At the DFT (LDA) level, a neutral tin monovacancy (site 2 of 2) in Sn3Si4Ge7 (space group I-4m2) (28 atoms/cell) shows a maximum local spin moment of 0.000 μ_B. At the DFT-HSE06 level, MoCrW4N6 (space group P1) shows a maximum local spin moment of 2.786 μ_B. According to DFT-PBEsol, Fe2CoO4 (space group Fd-3m) has a maximum local spin moment of 2.193 μ_B. At the rev-vdW-DF2 level, CdCl2-type CoCl2 shows a maximum local spin moment of 2.481 μ_B. As measured, it has an ordered moment of 3.1 μB (rhombohedral, for Co, neutron diffraction). According to rSCAN, a neutral barium monovacancy in SnTiBa2O6 (space group Amm2) (30 atoms/cell) has a maximum local spin moment of 0.160 μ_B. According to DFT (LDA), the (001) surface of YCrO3 (space group Pnma) (10.4 Å film) (remark: not the ground state) has a maximum local spin moment of 2.908 μ_B. According to DFT-PBE, MnSrO3 (space group P63/mmc) (remark: not the ground state) has a maximum local spin moment of 2.798 μ_B. In the lab, MnSrO3 (Pm-3m) shows an ordered moment of 2.6 μB (for Mn, 77 K, neutron diffraction). At the rev-vdW-DF2 level, bismuth at the germanium position (site 1 of 2) in ordered Ge0.75Si0.25O2 (space group C2/m) (sublattice concentration 1/9) shows a maximum local spin moment of 0.196 μ_B. According to DFT-PBEsol, the (001) surface plane of Co2Rh (space group Immm) (t_film = 3.8 Å) has a maximum local spin moment of 1.944 μ_B. According to r2SCAN+D3(BJ), a neutral Al interstitial in wurtzite AlN (space group P63mc) (36-atom cell) has a maximum local spin moment of 0.047 μ_B. At the DFT-PBE level, a neutral oxygen monovacancy (site 5 of 6) in VTa3O10 (space group Amm2) (28 atoms/cell) (remark: doubtful) shows a maximum local spin moment of 0.704 μ_B. At the DFT-PBEsol level, the (100) surface of CeFeSi (space group P4/nmm) (10.0 Å film) shows a maximum local spin moment of 0.000 μ_B.